Simulation summary

When PdTe$_{5}$ [C2/m] (-1% biaxial strain parallel to (001)) is calculated with DFT (r2SCAN), the cell volume per atom is 29.5 Å³ per atom.
We ran DFT-PBEsol on Co$_{6}$PdPt [P4/mmm] (+2.4% strain applied along the [110] axis) and found that its total magnetic moment per atom is 1.39 Bohr magnetons per atom.
We ran DFT (r2SCAN) on BCW$_{4}$ [P2/c] (+0.75% biaxial strain parallel to (100)) and found that its density of states within about 0.4 eV of the Fermi energy is 0.420 states/eV per atom, its E$_{strain}$ is 2.205 meV atom⁻¹ and its mean in-plane stress σ$_{∥}$ (positive = tensile) is 3.796 GPa.
We ran rev-vdW-DF2 on Ge$_{3}$Se$_{2}$SnTe$_{2}$ [R3m] (-1.5% strain applied along the [1$\bar{1}$00] axis) and found that its E$_{strain}$ is 1.224 meV atom⁻¹ and its applied uniaxial stress (σ > 0 for tension) is -0.963 GPa.
When FeIr$_{8}$ [I4/mmm] is calculated with PET-OMat-S (machine-learned potential), the Hill shear modulus is 205.8 GPa, the Hill-averaged Young's modulus is 487.6 GPa, the elastic stiffness constant C$_{11}$ is 565.3 GPa, the elastic stiffness constant C$_{12}$ is 63.93 GPa, the elastic stiffness constant C$_{13}$ is 150.5 GPa and the elastic stiffness constant C$_{33}$ is 458.8 GPa.
We ran hybrid DFT (HSE06) on FNa$_{2}$S$_{2}$V [C2/m] (sheared by +2.25% between the [010] and [100] axes) (remark: doubtful: the result may have an error that comes from the set-up or the analysis) and found that its largest atomic spin magnetic moment is 1.817 μ_B.
When SrMgSn2Se4 [Cmmm] (+1.5% biaxial strain in the (100) plane) is calculated with DFT-PBEsol, the E$_{strain}$ is 3.654 meV atom⁻¹ and the mean in-plane stress σ$_{∥}$ (positive = tensile) is 1.520 GPa.
We ran hybrid DFT (HSE06) on AsSc$_{4}$Te$_{2}$Ti [P2/m] (remark: not the ground state) and found that its total magnetic moment per atom is 0.37 Bohr magnetons per atom.
We ran LDA (VWN) on PdSnF6 [R-3m] and found that its calculated minimum direct energy gap is 1.173 eV.
We ran HISS+SOC on BiIn [P$\bar{6}$m2] and found that its density of states within about 0.2 eV of the Fermi energy is 0.493 states/eV per atom and its Fermi velocity averaged over the Fermi surface is 10.14 10⁵ m/s.
When Co$_{3}$Ni$_{2}$PdPt$_{2}$ [Pmmm] (+1.2% strain applied along the [001] axis) is calculated with DFT (r2SCAN), the total magnetic moment per atom is 1.10 Bohr magnetons per atom.
When Co$_{2}$Ge$_{2}$LaZr [P$\bar{3}$m1] is calculated with MACE-MPA-0 (machine-learned potential), the lowest optical phonon frequency at Γ (imaginary shown as negative) is 91.51 cm-1.
When BiFeO3 [P4mm] (+2.4% uniaxial strain along [110], other dimensions held) is calculated with B3PW91 (remark: doubtful: the step to a band edge, which was taken from another method's bands, may not hold here), the calculated bandgap is 3.37 eV.
We ran revTPSS on C$_{8}$H$_{18}$N$_{2}$Te$_{4}$ [C2/m] (pressure: 1 GPa) and found that its electron band mass is 1.42 m_0.
Experimentally, AlN (P63mc) has a volume of 10.43 Å³/atom (diffraction). When zinc blende AlN is calculated with hybrid DFT (HSE06), the cell volume per atom is 10.4 Å³ per atom.
When 2H-MoSSe [P63mc] is calculated with r2SCAN+rVV10, the formation enthalpy is -0.63 eV atom⁻¹.